Calculations on WHf2ReS5Se3 in Pm, no. 6 with r²SCAN+D3(BJ) yield a mean distance from the Re site to its 6 nearest neighbours of 2.450 Å.
With HSE06@PBE, we obtain for SbAlO3 in P4mm, no. 99 (under 1 GPa pressure) a calculated band gap of 2.15 eV.
With r²SCAN, we obtain for MnPb3Se2Te2 in Pm, no. 6 (remark: not the ground state) a volume of 31.6 Å³ per atom.
With GGA-PBE, we obtain for ScSbO4 in Cmmm, no. 65 (under +1.8% shear between [001] and [010]) (remark: doubtful: the differences between the cells may be largely numerical noise or rounding) a hole mass (harmonic mean over directions) of 1.748 m_e.
Calculations on Pb2ZnO3 in Immm with WC yield a calculated band gap of 0.60 eV.
Calculations on ZrTiVSi3 in Amm2, no. 38 (under +2.25% shear between [001] and [010]) with GGA-PBEsol yield a density of states within about 0.2 eV of the Fermi level of 0.475 states/eV per atom, an energy relative to the unstrained cell of 2.760 meV/atom and a shear stress of 2.598 GPa.
Calculations on ordered Rb1.5Na0.5NiF4 in P-3m1, no. 164 with PBE+U yield a net magnetic moment of 0.29 μB per atom.
With AM05, we obtain for ordered K0.5Li0.5BiO3 in R32, no. 155 (remark: doubtful: the gap is so narrow that the bands may be inverted) a mean electron effective mass of 1.07 electron masses.
Calculations on SnGe11 in P3m1, no. 156 with PBE+SOC (remark: doubtful: it includes the strain energy of another functional's geometry) yield a formation energy of 0.05 eV per atom.
With GGA-PBE, we obtain for W3TeO12 in Amm2, no. 38 a mean electron effective mass of 0.52 electron masses.
Calculations on ordered Cd0.5Zn0.5S0.2Te0.8 in Cm, no. 8 (under biaxial strain of -1% in the (100) plane) with GGA-PBEsol (remark: doubtful: the gap is so narrow that the bands may be inverted) yield a hole mass (harmonic mean over directions) of 0.159 m_e.
As measured, unstrained ZnS (F-43m) has a volume of 19.09 Å³/atom (diffraction). Calculations on cubic zinc(II) sulfide (under biaxial strain of +1.5% in the (001) plane) with PET-OMat-S (machine-learned potential) yield a volume of 20.5 Å³ per atom.
Calculations on Al3AsSb2 in P3m1, no. 156 (+3% (11-20) biaxial strain, out-of-plane dimension fixed) with PBE0 yield a calculated smallest direct gap of 1.310 eV.
Calculations on CaH2O2 in P-3m1, no. 164 (under biaxial strain of +4.5% in the (0001) plane) with CHGNet 0.3.0+D3(BJ) (machine-learned potential) yield an energy relative to the unstrained cell of 13.00 meV/atom and a mean in-plane stress, positive in tension of 4.485 GPa.
Calculations on ordered Ga0.5In0.5Bi in P3m1, no. 156 with PET-MAD-S 1.6 (machine-learned potential) yield an elastic constant C44 of 14.26 GPa, a Poisson's ratio (Hill average) of 0.294, a longitudinal speed of sound in a polycrystal of 2.932 km/s, a transverse speed of sound in a polycrystal of 1.585 km/s and an elastic Debye temperature of 160.6 K.
As measured, TaN (P63/mmc) has a = 3.048, c = 4.918 Å (diffraction). As measured, TaN (hexagonal) has a density of 14.34 g/cm³ (X-ray). Calculations on tantalum(III) nitride in P6_3/mmc, no. 194 with GGA-PBEsol yield a density of 15.24 g/cm³, a mean distance to the nearest neighbour of 2.222 Å, a lattice constant a of 2.892 Å, a lattice constant c of 5.866 Å and a mean distance from the Ta site to its 6 nearest neighbours of 2.222 Å.
With DFT-LDA, we obtain for InLiO in P4/mmm, no. 123 (under 5 GPa pressure) a lowest optical phonon at the zone centre (negative if imaginary) of 78.27 cm⁻¹.
With GGA-PBEsol, we obtain for Ga2AlN3 in P3m1, no. 156 ([0001] axis strained by +2.4%, remaining dimensions unchanged) an energy relative to the unstrained cell of 7.709 meV/atom and a uniaxial stress, positive in tension of 9.347 GPa.
With GGA-PBEsol, we obtain for CdSnPAs in R3m, no. 160 (uniaxial [0001] strain of -1.6%) a volume of 26.6 Å³ per atom.
In the lab, SrRuO3 (Pnma) at ambient pressure shows a volume of 12.08 Å³/atom (diffraction). Calculations on cubic SrRuO3 in Pm-3m (at 3 GPa) with GGA-PBE (remark: not the ground state) yield a volume of 12.3 Å³ per atom.
Calculations on InGa2P3 in I-4m2, no. 119 with r²SCAN+D3(BJ) yield a mean electron effective mass of 0.15 electron masses.
With r²SCAN+rVV10, we obtain for Ge2C3 in R3m, no. 160 (under biaxial strain of -1.5% in the (0001) plane) a density of states within about 0.2 eV of the Fermi level of 0.116 states/eV per atom, an energy relative to the unstrained cell of 7.055 meV/atom and a mean in-plane stress, positive in tension of -6.712 GPa.
Calculations on Ag2PdPbO4 in I-4m2, no. 119 (under 1.5 GPa pressure) with GGA-PBE yield a density of states within about 0.2 eV of the Fermi level of 0.459 states/eV per atom.
With PBE+D4, we obtain for GaBNP in P-6m2, no. 187 (under biaxial strain of -2.4% in the (0001) plane) an energy relative to the unstrained cell of 32.92 meV/atom and a mean in-plane stress, positive in tension of -16.13 GPa.